Computed values

crystal & space group & system & theory & remark & result & lab value \\
\hline
MoHfSb & I4/mmm, #139 & - & r2SCAN meta-GGA & - & formation energy -0.37 eV/atom & - \\
Cu₂SiO₆Se & P2₁/c, #14 & - & r2SCAN+rVV10 & - & volumetric mass density 4.52 g/cm³; ΔE vs. competing phases 107 meV atom⁻¹; cohesive energy E_c 4.67 eV/atom & - \\
Nb₅Os₃K₈O₂₄ & Pm-3m, #221 & - & r2SCAN meta-GGA & - & energy gain of the lowest magnetic state found (collinear or noncollinear) over the trial's own order 38.5 meV per magnetic atom; energy lowering due to spin noncollinearity with the structure frozen 22.8 meV per magnetic atom; ∠(S_i, S_j) for the closest spins that are neither parallel nor antiparallel 120 °; noncollinear (NCL) energy gain ΔE vs. the lowest collinear (CL) state 21.9 meV per magnetic atom; noncoplanar stabilization energy relative to the most stable coplanar or collinear spin configuration 0.0 meV per magnetic atom; E_FM − E_min (minimum over collinear and non-collinear orders) 164 meV per magnetic atom & - \\
tetragonal CuMnAs & - & (110) surface plane & r2SCAN meta-GGA & - & electron work function 4.16 eV & - \\
V₂Mg₃O₅ & C2/m, #12 & bands: r2scan & constrained RPA (on r2SCAN's bands without spin) & - & cRPA Hubbard U for the frontier d bands 5.2 eV; cRPA Hund's coupling J for the frontier d bands 0.46 eV; U/W for the frontier d manifold in the constrained random-phase approximation 1.91; ratio (cost of electron transfer between two ions)/(orbital broadening by hopping) 2.27 & - \\
Al₉Mn₂ & P2₁/c, #14 & double counting: fixed, bands: r2scan, kelvin: 600 & r2SCAN+DMFT at 600 K with a fixed double counting, paramagnetic & - & E_g (DMFT, paramagnetic) 0.0 eV; mass enhancement m*/m from DFT+DMFT 1.37; Sommerfeld parameter γ per f.u. in dynamical mean-field theory (DMFT) 16.1 mJ/(mol K²); long-lived local magnetic moment (DMFT) 0.43 μB; largest unscreened (instantaneous) local moment along one axis within DMFT 1.95 μB & - \\
NbPdO₄ & P2/c, #13 & - & r2SCAN meta-GGA & the magnetic order is undecided & site magnetic moment (max.) 0.35 μB; saturation magnetisation μ_0M_s 0.00 T; absolute DOS spin polarization at E_F 0.00 %; energy of the lowest non-ferromagnetic order relative to the ferromagnetic state -2 meV per magnetic atom & - \\
Cr₂WV & F-43m, #216 & - & r2SCAN meta-GGA & - & total magnetic moment per atom 0.00 μB per atom & - \\
IrLa₂CaO₆ & P2₁/c, #14 & - & r2SCAN meta-GGA & - & calculated smallest direct gap 0.31 eV & - \\
AlNiGe₂ & P-3m1, #164 & - & r2SCAN meta-GGA & - & formation energy -0.32 eV/atom & - \\
SbO2 & Cm & no spin & r2SCAN meta-GGA & - & volume per atom 15.5 A^3/atom & SbO2 (Pna21): volume = 12.90 Å³/atom (diffraction) \\
Co3Ni7 & C2/m & - & r2SCAN meta-GGA & - & total magnetic moment per atom 1.08 μB per atom & - \\